Computed values

Calculations on La2ScAlO6 (space group P-6m2) with SevenNet-0 (machine-learned potential) (remark: without LO-TO splitting) yield a highest-frequency Γ mode without LO–TO splitting of 681 cm-1. With r²SCAN, we obtain for CoPtCu2Al4 (space group P4mm) (remark: doubtful: it relaxed to a cell whose proportions differ from the given one's by over 8%; without LO-TO splitting) a highest-frequency Γ mode without LO–TO splitting of 410 cm-1. Calculations on CrCo3 (space group Pmmn) with PBEsol (remark: doubtful; without LO-TO splitting) yield a highest-frequency Γ mode without LO–TO splitting of 320 cm-1. With PET-OMat-S (machine-learned potential), we obtain for Mn2Fe3Ge (space group P63/mmc) (remark: without LO-TO splitting) a highest-frequency Γ mode without LO–TO splitting of 373 cm-1. With MACE-MPA-0 (machine-learned potential), we obtain for NaRuO3 (space group R-3m) (remark: without LO-TO splitting) a highest-frequency Γ mode without LO–TO splitting of 563 cm-1. With SevenNet-l3i5 (machine-learned potential), we obtain for MnFe3Co (space group I4mm) (remark: doubtful: it relaxed to a cell whose proportions differ from the given one's by over 8%; without LO-TO splitting) a highest-frequency Γ mode without LO–TO splitting of 328 cm-1. Calculations on YCrRh6 (space group P4/mmm) with PET-OMat-S (machine-learned potential) (remark: without LO-TO splitting) yield a highest-frequency Γ mode without LO–TO splitting of 226 cm-1. Calculations on Os9O10 (space group P-1) with PBEsol (remark: without LO-TO splitting) yield a highest-frequency Γ mode without LO–TO splitting of 721 cm-1. Calculations on Ti2SiMoC4 (space group P3m1) with MACE-MPA-0 (machine-learned potential) (remark: without LO-TO splitting) yield a highest-frequency Γ mode without LO–TO splitting of 659 cm-1. Calculations on ordered Ta0.5Nb0.5C (space group P-6m2) (at a pressure of 10 GPa) with PBEsol (remark: without LO-TO splitting) yield a highest-frequency Γ mode without LO–TO splitting of 775 cm-1. Calculations on C3H3IN2O3 (space group P2_1/m) with HSE06+D3(BJ) (remark: without LO-TO splitting) yield a highest-frequency Γ mode without LO–TO splitting of 3214 cm-1. With PBEsol, we obtain for ordered Rb0.5Na0.5PbP (space group P3m1) (remark: without LO-TO splitting) a highest-frequency Γ mode without LO–TO splitting of 277 cm-1. Calculations on LuGe3O6H3 (space group R3m) with MACE-MPA-0 (machine-learned potential) (remark: doubtful: it relaxed to a cell whose proportions differ from the given one's by over 8%; without LO-TO splitting) yield a highest-frequency Γ mode without LO–TO splitting of 3694 cm-1. With PBEsol, we obtain for Ba2CaSb2 (space group P-3m1) (remark: without LO-TO splitting) a highest-frequency Γ mode without LO–TO splitting of 130 cm-1. With r²SCAN, we obtain for Ta4RhSn (space group I422) (remark: without LO-TO splitting) a highest-frequency Γ mode without LO–TO splitting of 293 cm-1. Calculations on monteponite (cadmium(II) oxide) (+0.75% uniaxial deformation along [001]) with PET-OMAD-S (machine-learned potential) (remark: without LO-TO splitting) yield a highest-frequency Γ mode without LO–TO splitting of 270 cm-1. Experiment gives unstrained CdO (rocksalt, Fm-3m) a highest zone-centre phonon of 262 cm⁻¹ (infrared measurements).